Computed values

With SevenNet-0 (machine-learned potential), we obtain for tetragonal O2Se2Sr2Zr [I4/mmm, No. 139] a volume per atom of 20.9 Å^3/atom.

With r2SCAN+rVV10, we obtain for Mn4FePtNi4 [P4/m] a volume per atom of 12.6 Å^3/atom.

Calculations on cubic CoTa [Pm-3m, No. 221] (under biaxial strain of -2% in the (001) plane) with DFT-LDA (remark: not the ground state; doubtful) yield a strain energy per atom of -4.684 meV atom⁻¹ and an average of the two in-plane principal stresses (tension taken as positive) of 2.874 GPa.

With GGA-PBEsol, we obtain for beta-NbPt3 (under biaxial strain of -2.4% in the (010) plane) a volume per atom of 15.0 Å^3/atom. In the lab, unstrained NbPt3 (P21/m) shows a volume of 15.35 Å³/atom (diffraction).

Calculations on trigonal S7Sn3TeTi [P3m1, No. 156] ([11-20] axis strained uniaxially by -1.2%) with r2SCAN+rVV10 (remark: doubtful: the average over energy may be far from the value at the Fermi level itself, and can even change the other way) yield a N(E) within ~0.4 eV of E_F of 0.270 states/eV per atom.

Calculations on monoclinic Al4GaInSe6 [Cm, No. 8] (+1.12% shear deformation between [010] and [001]) with HSE06+D3 yield an average nearest-neighbour interatomic distance of 2.448 Å, a d_min(Ga–first shell) of 2.490 Å and a distance from gallium to the furthest atom in its first coordination sphere of 2.506 Å.

Calculations on monoclinic C20H14S2 [P21/c, No. 14] (pressure: 1 GPa) with TASK yield a calculated band-gap energy of 1.44 eV.

Calculations on tetragonal HgK2Se4Ti [I-42m, No. 121] with HSE12 yield a calculated direct band gap of 3.155 eV and a hole effective mass m_h* harmonically averaged over directions of 1.150 m_e.

With r²SCAN, we obtain for trigonal ordered ZnS0.625Se0.25Te0.125 [P3m1, No. 156] (under biaxial strain of +0.75% in the (0001) plane) an out-of-plane strain normal to (0001) of -0.447 %.

With r²SCAN, we obtain for CoCuAl2 [I4/mmm] (+1% uniaxial strain along [110]) a volume per atom of 12.1 Å^3/atom.

With GGA-PBEsol, we obtain for tetragonal BeGe2HgP4 [I-4, No. 82] a hole effective mass m_h* harmonically averaged over directions of 0.191 m_e.

With HSE, we obtain for monoclinic ordered Ga0.5Al0.5P0.25Sb0.75 [C2, No. 5] (constrained to the Ga2Al2AsSb3 lattice) a calculated band-gap energy of 1.37 eV.